{"formula": "C1 N1 Na1 S1", "sg": "#57", "xc": "CHGNet 0.3.0 (machine-learned potential)", "volume per atom [Å^3/atom]": 21, "experiment": "C1 N1 Na1 S1 (Pnma): volume = 19.36 Å³/atom (diffraction)"}
{"formula": "C1 Ge7", "sg": "#6", "xc": "DFT (r2SCAN)", "volume per atom [Å^3/atom]": 20}